DFT results

delta-niobium nitride
functional: vdW-DF3-opt2
elastic constant C33: 714 GPa
elastic constant C44: 74.4 GPa
elastic constant C66: 74.4 GPa
measured: C44 117 GPa (295 K, neutron scattering)

B2 MgAg (space group Pm-3m)
functional: vdW-DF-cx
elastic constant C33: 88.3 GPa
elastic constant C44: 53.2 GPa
elastic constant C66: 53.2 GPa
measured: C44 47.5 GPa (at 300 K, by ultrasonic pulse-echo, on a single crystal)